Task: estimate the r2SCAN result for NaBiS2 (space group R-3m) (at the lattice parameters of NaDyS2).
Answer: lowest ω_opt(Γ) (< 0 if imaginary) 92.44 cm^-1

Task: estimate the rVV10 result for RhPt (space group R-3m).
Answer: E_f 0.00 eV per atom

Q: What does PBEsol give for Co3Ni2 (space group C2/m)?
A: The polycrystalline longitudinal elastic wave velocity v_l is 6.530 km/s, the transverse elastic wave velocity in the polycrystal is 3.597 km/s and the θ_D^el is 546.9 K.

Task: estimate the PBEsol result for VMnIn2 (space group F-43m) (remark: doubtful).
Answer: net spin moment 0.15 μ_B/atom

Measurements on BN (hexagonal (h-BN), P63/mmc) find a smallest direct gap of 6.4 eV (film, 300 K, photocurrent spectroscopy).
Q: What does HSE06 give for hexagonal BN (at 2 GPa)?
A: The computed lowest direct bandgap is 5.863 eV.

Task: estimate the PBEsol result for MgCrO4 (space group Cmcm).
Answer: arithmetic mean of the Voigt and Reuss shear moduli 44.04 GPa, E_VRH 108.5 GPa, Hill-averaged Poisson ratio 0.231, polycrystalline longitudinal elastic wave velocity v_l 6.263 km/s and transverse elastic wave velocity in the polycrystal 3.703 km/s

Q: What does PET-OMat-S (machine-learned potential) give for Mg5CdZn4Sn2 (space group I4/mmm) ((001) plane strained biaxially by +0.8%)?
A: The average volume per atom is 20.3 Å³/atom.

Q: What does AM05 give for YAlSi (space group P-62m)?
A: The DOS near E_F (about ±0.2 eV) is 0.334 states/eV per atom.

Q: What does r2SCAN give for BaAgIn2 (space group R3m)?
A: The density is 6.323 g/cc, the average distance from each atom to its closest neighbor is 3.018 angstrom, the cell length a is 4.793 angstrom, the c lattice constant is 18.80 angstrom and the average Ba-site bond length (11 nearest neighbors) is 3.734 angstrom.

Task: estimate the PBEsol result for NaAgTe (space group Cmme) (remark: doubtful).
Answer: lowest ω_opt(Γ) (< 0 if imaginary) 11.00 cm^-1

Task: estimate the SevenNet-l3i5 (machine-learned potential) result for Ti2FeIr2PdAl2 (space group P-4m2) (-2% biaxial strain in the (001) plane).
Answer: lowest ω_opt(Γ) (< 0 if imaginary) 53.54 cm^-1

Q: What does HSE06 give for V5Ni (space group P2/m)?
A: The computed E_g is 0.00 eV.

Q: What does MACE-MPA-0 (machine-learned potential) give for Sc2In2AlN5 (space group R3m)?
A: The elastic stiffness c44 is 90.61 GPa, the Hill-averaged Poisson ratio is 0.268, the polycrystalline longitudinal elastic wave velocity v_l is 7.375 km/s, the transverse elastic wave velocity in the polycrystal is 4.150 km/s and the θ_D^el is 609.4 K.

Task: estimate the LDA result for ZrSn2S3Se3 (space group P3m1) (+1.5% [11-20] uniaxial strain, lateral dimensions fixed).
Answer: strain-induced change in total energy 1.856 meV per atom and σ_uniaxial (tensile > 0) 1.783 GPa

Task: estimate the LDA result for Sn2GeSi (space group P-4m2).
Answer: E_f 0.10 eV per atom

Q: What does PBEsol give for Na2GeBr3Cl (space group Amm2)?
A: The average high-frequency dielectric constant is 3.577 and the n_avg (long-wavelength limit, mean over directions) is 1.891.

Task: estimate the r2SCAN+D3(BJ) result for SnGeSe4 (space group C2/m) ((100) plane strained biaxially by -1.5%).
Answer: lowest ω_opt(Γ) (< 0 if imaginary) 71.18 cm^-1

Q: What does N12 give for Hf2RuTiO8 (space group Cmmm)?
A: The average volume per atom is 11.3 Å³/atom.

Task: estimate the TASK result for ReMo2S4SeTe (space group Cm).
Answer: DOS near E_F (about ±0.4 eV) 0.549 states/eV per atom

Task: estimate the PBEsol result for CsRbLiBi (space group P2_1/m).
Answer: θ_D^el 111.6 K

Task: estimate the vdW-DF2 result for CrMo3Ru2 (space group R-3m) (remark: doubtful).
Answer: DOS near E_F (about ±0.2 eV) 0.801 states/eV per atom

Q: What does r2SCAN give for CdZn3W4O16 (space group P2)?
A: The ε(0) is 17.6.

Q: What does rMS-RPBEl give for Pt5SiP (space group P4/mmm)?
A: The computed E_g is 0.00 eV.

Q: What does PBEsol give for YScIn2N4 (space group P4/mmm) (remark: without LO-TO splitting)?
A: The highest Γ-point phonon frequency is 496 cm^-1.

Q: What does LDA give for NbNi4Al5 (space group P4/mmm)?
A: The average volume per atom is 12.3 Å³/atom.

Q: What does PBEsol give for MoSi5C6 (space group P3m1)?
A: The DOS near E_F (about ±0.4 eV) is 0.185 states/eV per atom.

Q: What does vdW-DF3-opt1 give for Ba2Al2Se5 (space group P-3m1) (remark: doubtful)?
A: The m_h* (harmonic average over directions) is 0.818 m₀.

Task: estimate the PET-OMat-S (machine-learned potential) result for TiPtAl2 (space group P4/mmm).
Answer: bulk modulus B 131 GPa

Q: What does HSE06 give for Ta2VC (space group P63/mmc)?
A: The average volume per atom is 14.0 Å³/atom.

Q: What does LAK give for SrAg5 (space group P6/mmm) ((11-20) plane strained biaxially by -1.5%)?
A: The DOS near E_F (about ±0.2 eV) is 0.417 states/eV per atom.

Q: What does HSE06 give for LaAuSO2 (space group P2_1) (-3.6% equibiaxial strain in (001), other strain components zero)?
A: The computed E_g is 2.32 eV.

Q: What does RPA@r2SCAN give for Ag3Al (space group I4/mmm)?
A: The E_f is -0.03 eV per atom.